trigonal BrIMg [P3m1] by HSE06@PBE -> calculated band-gap energy 4.18 eV
rhombohedral Lu2Zn17 [R-3m] by PBEsol -> E_f -0.21 eV atom⁻¹
hexagonal iron monogermanide [P6/mmm] by PBE -> cell parameter a 4.961 Å, c 4.044 Å [experiment: a = 4.998, c = 4.051 Å (single crystal, 293 K, single-crystal X-ray diffraction)]
monoclinic TaW(0 1 0) [P2/m], 20.4 Å thick layer by r²SCAN -> ⟨dNN⟩ 2.731 Å, slab thickness between the outermost nuclei 18.28 Å, shortest interatomic distance d_min 2.674 Å
tetrataenite (FeNi), (1 1 0) face, 10.5 Å thick layer by PBEsol -> ⟨dNN⟩ 2.444 Å, slab thickness between the outermost nuclei 8.706 Å, shortest interatomic distance d_min 2.421 Å
triclinic AlAsBSb [P1], neutral As_Sb (next to 2 Al and 2 B), supercell size: 48 atoms, reference: pure elements by PBEsol -> ΔEf -0.57 eV
CdI2-type magnesium diiodide [P-3m1], 2D sheet, 1 layer thick by HSE06@PBE -> calculated smallest direct gap 5.047 eV
tetragonal ordered PbS0.5Se0.5 [P4/nmm] by r²SCAN -> cell parameter a 4.298 Å, c 12.18 Å
tetragonal LiGaS2 (lithium gallium disulfide) [I-42d] by MS2 -> hole effective mass (harmonic mean over directions) 0.614 m0
trigonal CGeSi2(11-20) [P3m1], 8.6 Å thick layer by LDA -> electron affinity χ 4.57 eV
monoclinic Cu4Na2S3 [C2/m], As_S (site 1 of 3), dopant: As, 16.7% by PBEsol -> cell parameter a 16.05 Å, b-axis lattice constant 3.748 Å, c 10.29 Å, average distance from the dopant site to its 3 nearest neighbors 2.318 Å, relative change in volume per atom 2.350 %
orthorhombic TiSi (titanium monosilicide) [Cmmm], (1 0 0) face, 10.9 Å thick layer by PET-OMAD-S (machine-learned potential) -> E_surf 1.65 J/m2
MoRuCoPtSi8 [P2/m] by LDA (remark: doubtful: the cell and its end members may not have kept one structure) -> excess enthalpy over a mechanical mixture of P2/m Ru2CoPtSi8 and P2/m Mo2CoPtSi8 26.10 meV/atom
trigonal Hg3SSe3Te2Zn3 [P31m], Ga_Zn, 1 out of 9 by r²SCAN (remark: doubtful) -> substitutional energy 1.04 eV
tetragonal MoNW [I-4m2] by LDA -> DOS within ~0.2 eV of EF 0.653 states/eV per atom
orthorhombic Ni3Pd2PtSi3 [Amm2], neutral V_Ni (site 1 of 2), supercell size: 36 atoms by r²SCAN -> DOS within ~0.4 eV of EF 0.239 states/eV per atom